Simulation summary

r2SCAN gives B2 Fe1 Mn2 [Pmmn, No. 59] a volume of 9.0 Å³ per atom.
r2SCAN gives Ti2GaN [P4/nmm] a volume of 13.0 Å³ per atom.
r2SCAN gives ZnCr3O4 [Cm] a volume of 11.6 Å³ per atom.
vdW-DF-cx predicts that Mg1 N2 Ti2 [P3̄m1, No. 164] has a volume of 14.8 Å³ per atom.
r2SCAN gives Mg1 O4 V3 [C2/m, No. 12] a volume of 9.7 Å³ per atom.
r2SCAN gives Co1 Nb8 Si3 [P4/mcc, No. 124] a volume of 16.1 Å³ per atom.
r2SCAN gives HfTa4N3 [R-3m] a volume of 12.9 Å³ per atom.
r2SCAN predicts that Nb3 Si4 Y2 [Pnma, No. 62] has a volume of 18.1 Å³ per atom.
PBEsol gives P1 Ti3 [Pnma, No. 62] a volume of 15.1 Å³ per atom.
r2SCAN gives B3 V1 W4 [P4/mbm, No. 127] a volume of 11.4 Å³ per atom.
PBEsol gives Ga1 Ir1 Ti6 [Pm3̄, No. 200] a volume of 15.4 Å³ per atom.
r2SCAN gives Fe3 Mn2 Si1 [P4mm, No. 99] a volume of 12.0 Å³ per atom.
r2SCAN predicts that Mg1 P2 Pd11 [P4/mmm, No. 123] has a volume of 15.0 Å³ per atom.
r²SCAN+rVV10 gives La2NBr [R-3m] a volume of 23.1 Å³ per atom.
r²SCAN+rVV10 predicts that ordered Ge₀.₂Si₀.₈C [Cmc2₁, No. 36] has a volume of 10.6 Å³ per atom.
r2SCAN gives B5 Be1 Zr3 [Amm2, No. 38] a volume of 10.7 Å³ per atom.
r2SCAN gives Ir2 Mg1 Os2 Y3 [P4/mmm, No. 123] a volume of 19.0 Å³ per atom.
r2SCAN predicts that Al1 Ir4 Li2 Ta1 [P4/mmm, No. 123] has a volume of 13.5 Å³ per atom.
r2SCAN gives TiVW2 [Fm-3m] a volume of 15.1 Å³ per atom.
r2SCAN gives B3 Co1 Ta2 [P6/mmm, No. 191] a volume of 10.2 Å³ per atom.
r2SCAN predicts that BeZn2P2 [P1] has a volume of 16.5 Å³ per atom.
r2SCAN predicts that γ′-Ni₃Al has a volume of 11.0 Å³ per atom.
r2SCAN predicts that Ga2 Ge1 P4 Zn1 [P4̄2m, No. 111] has a volume of 20.1 Å³ per atom.
r2SCAN predicts that Mo1 Ni1 P1 [P6̄2m, No. 189] has a volume of 12.1 Å³ per atom. In experiments on it, the volume is 12.24 Å³/atom (diffraction).